Q: What does DFT-LDA give for InAl$_{2}$BSb$_{4}$ in R3m?
A: The atomic volume is 27 Å³/atom.

Q: What does DFT (PBE) give for Cs$_{2}$AgTaS$_{4}$ in Fddd?
A: The atomic volume is 34 Å³/atom.
When it is measured, the volume is 32.40 Å³/atom (diffraction).

Task: estimate the PET-OMat-S (machine-learned potential) result for tetragonal zinc diphosphide.
Answer: atomic volume 20 Å³/atom
As measured, it has a volume of 19.99 Å³/atom (diffraction).

Q: What does DFT (PBE) give for Fe2Co2PdPtMn2 in R3m?
A: The atomic volume is 13 Å³/atom.

Task: estimate the PET-OMat-S (machine-learned potential) result for CuPt-ordered InGaSb$_{2}$.
Answer: atomic volume 33 Å³/atom

Q: What does DFT (PBE) give for TaNb$_{3}$ in Fm-3m?
A: The atomic volume is 18 Å³/atom.

Q: What does PET-OMat-S (machine-learned potential) give for Pb$_{3}$Ge$_{8}$Si$_{3}$ in Cm?
A: The atomic volume is 26 Å³/atom.

Task: estimate the DFT (PBE) result for Pb$_{2}$GeSi$_{3}$C$_{6}$ in P31m.
Answer: atomic volume 13 Å³/atom

Task: estimate the PET-OMat-S (machine-learned potential) result for Y2GaInN4 in R-3m.
Answer: atomic volume 13 Å³/atom

Task: estimate the DFT-LDA result for Ag$_{3}$In in P-3m1.
Answer: atomic volume 18 Å³/atom
In the lab, Ag3In (Pm-3m) shows a volume of 17.79 Å³/atom (diffraction).

Task: estimate the MACE-MPA-0 (machine-learned potential) result for Li$_{4}$AlGa$_{3}$O$_{8}$ in C2.
Answer: atomic volume 12 Å³/atom

Task: estimate the MACE-MPA-0+D3(BJ) (machine-learned potential) result for Pb3ZrHf2O9 in Amm2.
Answer: atomic volume 15 Å³/atom

Q: What does DFT (PBEsol) give for GeSi4C5 in R3m?
A: The atomic volume is 11 Å³/atom.

Q: What does LAK give for WC-type tantalum carbide in P-6m2?
A: The atomic volume is 12 Å³/atom.
In experiments on TaC (Fm-3m), the volume is 11.04 Å³/atom (diffraction).

Task: estimate the PBE+D3 result for CaBe$_{2}$P$_{2}$ in C2/m.
Answer: atomic volume 16 Å³/atom

Q: What does r2SCAN meta-GGA give for hexagonal close-packed lithium?
A: The atomic volume is 21 Å³/atom.
Experimentally, it has a volume of 21.34 Å³/atom (78 K, diffraction).

Task: estimate the DFT (PBEsol) result for Na$_{3}$Ba$_{3}$BiP$_{2}$ in P-6.
Answer: atomic volume 30 Å³/atom

Task: estimate the DFT (PBEsol) result for rutile titanium dioxide in P4$_{2}$/mnm.
Answer: atomic volume 10 Å³/atom
Experiment gives it a volume of 10.39 Å³/atom (diffraction).

Task: estimate the r2SCAN+D4 result for NaCdGa$_{2}$ in Fm-3m.
Answer: atomic volume 20 Å³/atom

Q: What does MACE-MPA-0 (machine-learned potential) give for Ga$_{4}$P$_{3}$As in Amm2?
A: The atomic volume is 22 Å³/atom.

Q: What does PET-MAD-S 1.6+D3(BJ) (machine-learned potential) give for In2YAl3N6 in Cm?
A: The atomic volume is 13 Å³/atom.

Q: What does DFT-LDA give for PbGe in F-43m?
A: The atomic volume is 31 Å³/atom.

Task: estimate the DFT (PBEsol) result for cubic magnesium germanide.
Answer: atomic volume 22 Å³/atom

Task: estimate the SevenNet-l3i5 (machine-learned potential) result for Te$_{3}$Se in Im-3m.
Answer: atomic volume 30 Å³/atom

Task: estimate the DFT (PBE) result for In$_{2}$Ga$_{4}$PSb$_{5}$ in Pm.
Answer: atomic volume 30 Å³/atom

Task: estimate the PET-OMAD-S (machine-learned potential) result for NaSbTe2 in P3m1.
Answer: atomic volume 38 Å³/atom

Q: What does DFT (PBEsol) give for Sn$_{3}$SiGe$_{2}$C$_{2}$ in P3m1?
A: The atomic volume is 19 Å³/atom.

Task: estimate the DFT (PBE) result for LiMg$_{2}$Ag in Fm-3m.
Answer: atomic volume 19 Å³/atom

Q: What does PET-OMat-S (machine-learned potential) give for KNa$_{2}$SbS$_{4}$ in I-42m?
A: The atomic volume is 26 Å³/atom.

Task: estimate the DFT (PBEsol) result for CdHgS$_{2}$ in R3m.
Answer: atomic volume 25 Å³/atom

Task: estimate the MS2 result for aluminum antimonide (AlSb).
Answer: atomic volume 29 Å³/atom
When AlSb (F-43m) is measured, the volume is 28.86 Å³/atom (diffraction).

Task: estimate the SevenNet-l3i5 (machine-learned potential) result for InAl$_{3}$AsPSb$_{2}$ in Cm.
Answer: atomic volume 28 Å³/atom